Calculated properties

formula; symmetry; theory; remark; result; measured
WLiO3; R3c; r2SCAN; -; "ρ 7.64 g/cc; E_hull (compound itself excluded from the hull) 46 meV per atom; cohesive energy (E_coh) 5.89 eV/atom; total DOS at the Fermi energy 0.27 per eV per atom"; -
UNiBaKO6; P4/nmm; r²SCAN+U; -; B_0 111 GPa; -
CdSe2O5; P2_1/c; r²SCAN+rVV10; -; average volume per atom 15.0 Å³ per atom; CdSe2O5 (C2/c): volume = 14.89 Å³/atom (298 K, diffraction)
ordered Zr0.5Ti0.5Ge0.5Si1.5(100) slab; C2; r2SCAN; on (100), next to Si, Ti and Zr, at a higher saddle than the lowest, with the bond at 1.90 Å; E_TS for N2 dissociation in r2SCAN 0.07 eV; -
Ta3Cu6La3Ba6O25; Pmmm; r2SCAN; -; net magnetic moment μ 0.00 μ_B/atom; -
SiBAsO6; P2_12_12_1; HSE06; -; calculated E_g (direct) 6.79 eV; -
Mg2CdZnS4; I-42m; r2SCAN; -; average volume per atom 22.4 Å³ per atom; -
Al(NH3)PO4; P3; r²SCAN+D4; -; net magnetic moment μ 0.00 μ_B/atom; -